DFT results

Ge2 Rh1 Y1 Zn1 (space group I-4m2), neutral point defect V_Y, relative to the pure elements, supercell of 25 atoms by PBEsol → defect formation energy 4.26 eV
Sr5InGa5 (space group P-6m2), La substituting for Sr (5-fold site), 1 in 15 by r2SCAN → a-axis lattice constant 5.790 Å, c 10.53 Å, average distance from the dopant site to its 5 nearest neighbors 3.251 Å, change in average atomic volume -0.901 %
spinel zinc gallium oxide (space group Fd-3m), point defect As_Ga, substituted fraction x = 1/8 by MACE-MPA-0 (machine-learned potential) → substitution energy E_sub 3.18 eV
Zr3IrN (space group Cmcm), neutral Zr vacancy (14-fold site), 30-atom cell by PBEsol → electronic DOS in a window of about ±0.4 eV centered on the Fermi energy 0.705 states/eV per atom
As1 Mg1 P1 Sn1 (space group Cc), (010) facet, 8.5 Å thick film by r2SCAN → surface energy γ 0.71 J/m²
Bi1 Fe1 Sb1 Sc3 Ti3 (space group P-6) by MS0 → magnetization M 0.33 μB per atom
V, (111) film, about 8 Å thick, with W for the outermost V by HISS → calculated band gap 0.00 eV
Ge2 Pd2 U1 (space group I4/mmm), (100) facet, 8.2 Å thick film by LDA (remark: not the ground state; doubtful: the result may have an error that comes from the set-up or the analysis) → highest spin magnetic moment among all atomic sites 2.372 μB
Cl6 Cs2 Hg1 Pd1 (space group I4/mmm), (100) facet, 7.4 Å thick film by HSE06 → E_vac − E_VBM 7.00 eV
Mg2 Ni3 Sc3 (space group P63/mcm), point defect Au_Ni, substituted fraction x = 1/12 by HSE12s → electronic DOS in a window of about ±0.4 eV centered on the Fermi energy 0.627 states/eV per atom
Al3 Cu1 Ni3 (space group R3m) by PET-OMat-S (machine-learned potential) → formation energy from the elements -0.10 eV atom⁻¹
CoAl2 (space group P4/mmm), Zn substituting for Al, 1 in 16 by HSE06 → electronic DOS in a window of about ±0.4 eV centered on the Fermi energy 0.263 states/eV per atom
Al1 Fe3 Ge1, (10-11)-oriented film, ~8 Å thick, indexed on the ordered crystal's axes, outermost Al replaced by In by PBEsol → magnetization M 0.94 μB per atom
Hg1 Mg3 S4 (space group Pmn21), point defect As_S (site 1 of 3), substituted fraction x = 1/16 by HSE06 → calculated largest gap near EF 1.347 eV, calculated highest occupied to lowest unoccupied eigenvalue gap 1.260 eV, net spin magnetisation per cell 1 μB, highest spin magnetic moment among all atomic sites 0.342 μB
Mg1 Sc3 Se8 Y3 (space group R-3m), neutral point defect Sc_Se (5-fold site), cell size N_atoms = 30 by r2SCAN+SOC → electronic DOS in a window of about ±0.4 eV centered on the Fermi energy 0.460 states/eV per atom
Co3 Ga2 Ge1 Sn1 (space group C2/c) by HISS → magnetization M 0.39 μB per atom
Ca3 N3 V1 (space group Cmcm) by HSE06 → a-axis lattice constant 8.480 Å, unit-cell edge length b 10.32 Å, c 5.050 Å [experiment: a = 8.544, b = 10.38, c = 5.064 Å (diffraction, on the paper's own axes)]
Cd5 Se2 Te3 (space group Cm), point defect Sb_Se, substituted fraction x = 1/6 by HSE06 (remark: doubtful: it includes the strain energy of another functional's geometry) → substitution energy E_sub 2.37 eV
Cs4 Rb4 Se1 Te3 (space group I4mm) by r2SCAN → formation energy from the elements -1.23 eV atom⁻¹
Ag1 Cl2 Cs1 (space group P4/nmm), neutral point defect V_Ag, cell size N_atoms = 32 by r2SCAN0 → calculated largest gap near EF 3.293 eV, highest spin magnetic moment among all atomic sites 0.095 μB [experiment: Ag1 Cl2 Cs1 (Cmcm): optical gap = 4.38 eV (powder, indirect, microcrystals grown with NaCl additive (Na/Ag = 0.5), Tauc plot)]
Cr1 Lu1 O4 (space group I41/amd), neutral point defect V_Lu, relative to the pure elements, supercell of 36 atoms by PBEsol → defect formation energy 7.36 eV
Mn1 O4 Pd1 (space group C2/m) by HISS (remark: not the ground state) → electron effective mass m* 0.87 m0
Ba2 Ga2 Sr1 Zn2 (space group R-3m), (11-20) facet, 6.7 Å thick film by r2SCAN → electronic DOS in a window of about ±0.2 eV centered on the Fermi energy 0.752 states/eV per atom
X1-lutetium monosilicate by mBEEF (remark: doubtful: it includes the strain energy of another functional's geometry) → formation energy from the elements -3.60 eV atom⁻¹
K2S2O5 (space group P21/m), neutral S vacancy (next to 2 O), 36-atom cell by HISS → calculated largest gap near EF 5.450 eV, calculated highest occupied to lowest unoccupied eigenvalue gap 5.450 eV
chalcopyrite cadmium germanium diarsenide by CAM-B3LYP → calculated largest gap near EF 2.446 eV, calculated highest occupied to lowest unoccupied eigenvalue gap 2.446 eV [experiment: band gap = 0.53 eV (chalcopyrite, 298 K)]
Ag1 Al3 (space group Pmmn), (010) facet, 8.0 Å thick film by optB88-vdW → calculated band gap 0.00 eV
PdRh2Se4 (space group Fd-3m) by r2SCAN+rVV10 → electronic DOS in a window of about ±0.4 eV centered on the Fermi energy 0.511 states/eV per atom
Au2AgZn4 (space group R-3m), (0001) surface, 13.8 Å film by MACE-MPA-0 (machine-learned potential) → surface energy γ 0.71 J/m²
Ba2 Ni1 Pt1 (space group R3m), (11-20) facet, 6.5 Å thick film by HSE06 (remark: doubtful) → WF 2.40 eV
Ti2Mo2N3 (space group I4/mmm), neutral N vacancy (next to 2 Mo and 4 Ti), 35-atom cell by r2SCAN → average outward displacement of the defect's nearest neighbors -0.034 Å, largest displacement of a host atom 0.147 Å
Bi1 K2 Na1 (space group P63/mmc), (10-10) facet, 9.8 Å thick film by PBEsol → surface energy γ 0.44 J/m²